Relaxed structures from a DFT study of interstitial Al in Ga2O3 (R-3c)

They can include metastable forms, forms that only their symmetry keeps from distorting, and reference structures, such as a clean host or a free molecule. Many lattices were held, and may come from another functional.

A supercell with the defect (1 Al, 32 Ga and 48 O atoms, charge +3), relaxed in r2SCAN:
81
Lattice="-4.9964 -8.6539 0 -9.9927 0 0 -4.9964 -2.8846 -8.9768" pbc="T T T"
Ga -14.988 -8.675 -8.706
Ga -12.473 -4.316 -8.706
Ga -7.512 -4.317 -8.705
Ga -9.991 -8.653 -8.441
O -14.162 -7.091 -7.975
O -6.555 -5.825 -7.975
O -14.256 -4.389 -7.974
O -13.997 -10.092 -7.856
O -9.233 -4.466 -7.856
O -11.743 -2.748 -7.855
O -8.975 -10.09 -7.798
O -16.69 -8.757 -7.803
O -11.744 -8.816 -7.797
O -9.257 -7.054 -7.796
O -11.548 -5.75 -7.805
O -6.734 -2.799 -7.804
Ga -9.992 -2.885 -7.058
Ga -12.485 -7.23 -7.029
Ga -7.512 -7.208 -7.028
Ga -4.983 -2.869 -7.029
Ga -14.988 -5.768 -6.895
Ga -17.482 -10.101 -6.42
Ga -12.496 -10.099 -6.419
Ga -9.991 -5.764 -6.419
O -15.755 -10.254 -5.612
O -10.745 -10.267 -5.595
O -13.25 -8.491 -5.589
O -8.223 -8.505 -5.595
O -11.01 -7.197 -5.595
O -15.804 -7.095 -5.575
O -8.22 -5.919 -5.589
O -13.433 -5.815 -5.576
O -5.736 -4.405 -5.575
O -10.724 -4.195 -5.612
O -13.503 -2.903 -5.588
O -8.493 -2.865 -5.611
Ga -14.994 -8.717 -4.823
Ga -9.993 -8.655 -4.78
Ga -12.435 -4.301 -4.823
Ga -7.545 -4.294 -4.822
Al -4.996 -5.77 -4.488
Ga -12.439 -7.247 -4.154
Ga -7.55 -7.239 -4.154
Ga -9.992 -2.885 -4.196
Ga -4.99 -2.824 -4.153
O -11.491 -8.675 -3.366
O -6.481 -8.637 -3.389
O -9.26 -7.345 -3.365
O -14.249 -7.135 -3.402
O -6.551 -5.725 -3.401
O -11.764 -5.622 -3.388
O -4.18 -4.445 -3.402
O -8.974 -4.343 -3.382
O -11.762 -3.035 -3.381
O -6.735 -3.049 -3.387
O -9.239 -1.273 -3.381
O -4.23 -1.287 -3.364
Ga -9.994 -5.776 -2.557
Ga -7.488 -1.441 -2.557
Ga -2.503 -1.439 -2.557
Ga -4.996 -5.773 -2.081
Ga -15.002 -8.672 -1.947
Ga -9.992 -8.655 -1.919
Ga -12.472 -4.332 -1.949
Ga -7.5 -4.31 -1.947
O -13.251 -8.741 -1.173
O -8.436 -5.791 -1.172
O -10.728 -4.486 -1.18
O -3.295 -2.784 -1.173
O -8.241 -2.724 -1.18
O -11.009 -1.451 -1.178
O -8.242 -8.792 -1.121
O -10.751 -7.074 -1.121
O -5.987 -1.449 -1.12
O -5.729 -7.152 -1.003
O -13.429 -5.716 -1.001
O -5.822 -4.45 -1.002
Ga -9.993 -2.888 -0.536
Ga -12.473 -7.223 -0.271
Ga -7.512 -7.224 -0.271
Ga -4.996 -2.865 -0.271

A supercell with the defect (1 Al, 64 Ga and 96 O atoms, charge +3), relaxed in r2SCAN:
161
Lattice="9.9927 -5.7693 -4.4884 0 11.5386 -4.4884 9.9927 5.7693 4.4884" pbc="T T T"
O 8.267 5.864 -7.83
Ga 10.019 5.822 -7.058
Ga 9.993 2.885 -6.887
Ga 7.488 7.21 -6.451
Ga 12.493 7.226 -6.437
O 11.747 0.167 -5.604
O 9.188 1.555 -5.566
O 6.761 2.725 -5.605
O 11.546 2.854 -5.566
O 9.243 4.246 -5.566
O 6.509 5.772 -5.617
O 11.469 5.763 -5.604
O 9.228 7.026 -5.603
O 4.244 7.069 -5.602
O 14.216 7.075 -5.601
O 6.735 8.774 -5.614
O 11.718 8.793 -5.614
O 16.704 8.796 -5.617
O 4.022 10.092 -5.606
O 8.997 10.063 -5.615
Ga 10.01 -0.058 -4.811
Ga 7.436 4.341 -4.811
Ga 12.532 4.371 -4.811
Ga 5.001 8.643 -4.79
Ga 9.986 8.645 -4.778
Ga 14.97 8.658 -4.787
Al 9.993 2.885 -4.488
Ga 10 -2.875 -4.198
Ga 7.453 1.399 -4.166
Ga 12.55 1.429 -4.165
Ga 5.001 5.759 -4.198
Ga 9.976 5.827 -4.165
Ga 14.977 5.771 -4.198
Ga 2.52 10.114 -4.22
Ga 7.482 10.082 -4.19
Ga 12.484 10.087 -4.186
Ga 17.461 10.107 -4.22
O 18.424 8.603 -3.468
O 0.737 10.033 -3.468
O 10.989 -4.293 -3.361
O 8.267 -3.023 -3.362
O 13.25 -3.004 -3.363
O 5.769 -1.305 -3.375
O 10.758 -1.257 -3.373
O 8.516 0.006 -3.372
O 13.476 -0.002 -3.359
O 5.751 1.312 -3.359
O 15.734 1.322 -3.375
O 10.743 1.524 -3.41
O 8.439 2.916 -3.411
O 3.265 3.009 -3.362
O 13.224 3.045 -3.372
O 10.797 4.215 -3.41
O 6.024 4.293 -3.373
O 15.972 4.344 -3.362
O 3.279 5.611 -3.361
O 8.239 5.603 -3.372
O 13.197 5.618 -3.373
O 5.739 7.334 -3.362
O 10.751 7.345 -3.359
O 15.711 7.337 -3.362
O 8.476 8.638 -3.375
O 13.464 8.65 -3.362
O 5.738 9.96 -3.371
O 10.742 9.955 -3.374
O 15.747 9.954 -3.356
O 3.246 11.675 -3.356
O 8.23 11.653 -3.36
O 13.249 11.659 -3.37
O 15.986 12.97 -3.371
O 18.269 5.67 -3.342
O 3.443 8.659 -3.342
O 10.988 12.961 -3.326
Ga 2.531 7.163 -2.57
Ga 17.429 7.208 -2.571
Ga 4.988 11.541 -2.55
Ga 9.974 11.504 -2.55
Ga 14.992 11.53 -2.55
Ga 7.493 -1.456 -2.54
Ga 12.498 -1.44 -2.526
Ga 4.995 2.878 -2.526
Ga 15.002 2.891 -2.539
Ga 7.483 7.221 -2.54
Ga 12.486 7.217 -2.525
Ga 9.992 2.885 -2.09
Ga 17.492 4.322 -1.963
Ga 4.998 8.661 -1.962
Ga 9.967 -0.052 -1.918
Ga 5.005 -0.002 -1.937
Ga 14.987 0.009 -1.938
Ga 2.509 4.319 -1.948
Ga 12.548 4.331 -1.917
Ga 7.462 4.376 -1.917
Ga 9.987 8.648 -1.937
Ga 14.976 8.649 -1.948
Ga 12.511 12.947 -1.937
Ga 7.455 12.981 -1.938
O 9.223 12.83 -1.162
O 11.757 14.554 -1.162
O 13.992 -1.431 -1.116
O 1.763 -0.114 -1.128
O 6.747 -0.136 -1.132
O 11.718 -0.094 -1.146
O 16.729 -0.12 -1.118
O 4.255 1.579 -1.117
O 14.231 1.585 -1.132
O 19.236 1.584 -1.113
O 1.517 2.901 -1.113
O 6.55 2.88 -1.146
O 16.514 2.889 -1.125
O 4.254 4.205 -1.126
O 14.267 4.203 -1.126
O 19.227 4.194 -1.129
O 6.714 5.928 -1.127
O 11.709 5.869 -1.146
O 16.781 5.921 -1.115
O 3.969 7.246 -1.115
O 8.999 7.206 -1.132
O 14.006 7.195 -1.125
O 6.728 8.531 -1.125
O 11.73 8.507 -1.116
O 4.241 10.227 -1.129
O 9.227 10.221 -1.118
O 14.244 10.217 -1.113
O 6.497 11.541 -1.114
O 11.511 11.511 -1.128
O 9.256 1.506 -1.02
O 11.554 2.936 -1.02
O 9.167 4.212 -1.02
Ga 9.992 14.423 -0.537
Ga 7.473 1.425 -0.268
Ga 12.517 1.432 -0.267
Ga 2.511 1.457 -0.298
Ga 17.495 1.452 -0.301
Ga 4.992 5.78 -0.29
Ga 9.989 5.797 -0.267
Ga 15 5.768 -0.29
Ga 7.482 10.098 -0.302
Ga 12.497 10.078 -0.298
Ga 4.992 2.896 0.302
Ga 15.008 2.881 0.299
Ga 7.489 7.23 0.299
Ga 12.503 7.21 0.302
Ga 9.997 11.511 0.268
Ga 9.993 2.885 0.537
O 10.819 13.096 1.02
O 5.971 1.447 1.118
O 13.274 2.744 1.129
O 5.749 4.471 1.114
O 8.475 5.797 1.129
O 13.488 5.768 1.114
O 10.759 7.087 1.119
O 8.255 8.802 1.117
O 10.986 10.103 1.132
O 8.229 2.754 1.162
O 10.762 4.478 1.162
Ga 12.53 4.328 1.938
Ga 7.474 4.361 1.938
Ga 9.999 8.661 1.938
Ga 10.012 5.804 2.551
O 8.997 4.347 3.327

A supercell with the defect (1 Al, 32 Ga and 48 O atoms, charge +3), relaxed in HSE06:
81
Lattice="-4.9859 -8.6358 0 -9.9717 0 0 -4.9859 -2.8786 -8.9693" pbc="T T T"
Ga -14.96 -8.656 -8.692
Ga -12.446 -4.308 -8.692
Ga -7.495 -4.304 -8.692
Ga -9.971 -8.633 -8.424
O -14.135 -7.077 -7.963
O -6.543 -5.808 -7.963
O -14.223 -4.379 -7.962
O -13.969 -10.07 -7.851
O -9.214 -4.454 -7.851
O -11.717 -2.742 -7.85
O -8.959 -10.065 -7.792
O -11.717 -8.794 -7.791
O -16.657 -8.732 -7.797
O -9.238 -7.041 -7.79
O -11.527 -5.74 -7.799
O -6.715 -2.792 -7.798
Ga -9.972 -2.878 -7.057
Ga -12.46 -7.217 -7.027
Ga -7.499 -7.19 -7.026
Ga -4.97 -2.86 -7.028
Ga -14.958 -5.754 -6.891
Ga -17.445 -10.076 -6.41
Ga -12.469 -10.078 -6.41
Ga -9.973 -5.751 -6.41
O -15.722 -10.226 -5.609
O -10.723 -10.241 -5.59
O -13.222 -8.475 -5.585
O -8.208 -8.487 -5.589
O -10.985 -7.182 -5.589
O -15.769 -7.081 -5.569
O -8.207 -5.904 -5.585
O -13.405 -5.799 -5.57
O -5.727 -4.395 -5.569
O -10.706 -4.187 -5.608
O -13.473 -2.894 -5.584
O -8.472 -2.86 -5.608
Ga -14.96 -8.697 -4.821
Ga -9.972 -8.636 -4.776
Ga -12.411 -4.288 -4.821
Ga -7.531 -4.286 -4.821
Al -4.986 -5.757 -4.484
Ga -9.971 -2.878 -4.193
Ga -12.412 -7.227 -4.148
Ga -7.532 -7.226 -4.147
Ga -4.984 -2.816 -4.147
O -11.471 -8.653 -3.361
O -6.47 -8.619 -3.384
O -9.237 -7.326 -3.36
O -14.216 -7.118 -3.4
O -6.539 -5.715 -3.398
O -11.737 -5.609 -3.383
O -4.174 -4.432 -3.4
O -8.959 -4.331 -3.379
O -11.735 -3.026 -3.379
O -6.722 -3.039 -3.383
O -9.22 -1.272 -3.378
O -4.221 -1.287 -3.36
Ga -9.971 -5.762 -2.558
Ga -7.474 -1.435 -2.558
Ga -2.499 -1.437 -2.558
Ga -4.986 -5.759 -2.078
Ga -14.974 -8.653 -1.94
Ga -9.972 -8.636 -1.911
Ga -12.444 -4.324 -1.942
Ga -7.484 -4.297 -1.941
O -13.228 -8.721 -1.171
O -8.416 -5.774 -1.17
O -10.706 -4.472 -1.178
O -3.287 -2.781 -1.172
O -8.227 -2.719 -1.178
O -10.984 -1.448 -1.176
O -8.226 -8.771 -1.118
O -10.729 -7.059 -1.117
O -5.974 -1.444 -1.117
O -5.72 -7.134 -1.006
O -13.401 -5.705 -1.005
O -5.808 -4.437 -1.005
Ga -9.972 -2.88 -0.544
Ga -12.448 -7.209 -0.276
Ga -7.498 -7.205 -0.276
Ga -4.984 -2.858 -0.276

A supercell with the defect (1 Al, 32 Ga and 48 O atoms, charge +3), relaxed in PBEsol:
81
Lattice="-5.0039 -8.667 0 -10.0078 0 0 -5.0039 -2.889 -8.9679" pbc="T T T"
Ga -15.013 -8.687 -8.69
Ga -12.492 -4.323 -8.69
Ga -7.523 -4.321 -8.689
Ga -10.007 -8.664 -8.408
O -14.182 -7.099 -7.974
O -6.566 -5.835 -7.975
O -14.28 -4.391 -7.973
O -14.017 -10.105 -7.848
O -8.987 -10.105 -7.788
O -16.715 -8.77 -7.793
O -11.764 -8.829 -7.786
O -9.271 -7.06 -7.786
O -11.564 -5.756 -7.796
O -9.247 -4.473 -7.847
O -6.746 -2.8 -7.794
O -11.763 -2.749 -7.847
Ga -10.008 -2.888 -7.06
Ga -12.506 -7.238 -7.027
Ga -7.522 -7.218 -7.026
Ga -4.992 -2.873 -7.028
Ga -15.012 -5.774 -6.9
Ga -17.508 -10.115 -6.403
Ga -12.516 -10.113 -6.403
Ga -10.006 -5.771 -6.403
O -15.777 -10.27 -5.607
O -10.76 -10.283 -5.59
O -13.269 -8.501 -5.582
O -8.236 -8.516 -5.589
O -11.029 -7.207 -5.588
O -15.832 -7.108 -5.574
O -8.231 -5.929 -5.582
O -13.449 -5.824 -5.576
O -5.746 -4.406 -5.574
O -10.741 -4.198 -5.607
O -13.526 -2.906 -5.58
O -8.509 -2.869 -5.605
Ga -15.017 -8.728 -4.827
Ga -10.008 -8.667 -4.782
Ga -12.455 -4.306 -4.826
Ga -7.556 -4.3 -4.825
Al -5.004 -5.777 -4.483
Ga -10.007 -2.888 -4.185
Ga -12.46 -7.255 -4.141
Ga -7.56 -7.249 -4.141
Ga -4.998 -2.827 -4.14
O -11.507 -8.686 -3.362
O -6.489 -8.649 -3.386
O -9.275 -7.357 -3.36
O -14.269 -7.149 -3.393
O -6.566 -5.731 -3.391
O -11.785 -5.626 -3.385
O -4.184 -4.447 -3.393
O -8.987 -4.348 -3.379
O -6.746 -3.054 -3.385
O -11.78 -3.039 -3.378
O -9.255 -1.272 -3.377
O -4.239 -1.285 -3.36
Ga -10.009 -5.784 -2.564
Ga -7.5 -1.442 -2.564
Ga -2.508 -1.44 -2.564
Ga -5.004 -5.781 -2.066
Ga -15.024 -8.682 -1.939
Ga -10.008 -8.667 -1.907
Ga -12.494 -4.337 -1.941
Ga -7.51 -4.317 -1.94
O -13.269 -8.755 -1.173
O -8.452 -5.799 -1.171
O -10.745 -4.495 -1.181
O -3.3 -2.785 -1.174
O -8.251 -2.726 -1.18
O -11.029 -1.45 -1.178
O -8.253 -8.806 -1.12
O -10.768 -7.082 -1.119
O -5.999 -1.45 -1.119
O -5.736 -7.164 -0.994
O -13.449 -5.72 -0.991
O -5.834 -4.456 -0.992
Ga -10.009 -2.891 -0.559
Ga -12.493 -7.234 -0.277
Ga -7.524 -7.232 -0.277
Ga -5.003 -2.868 -0.277
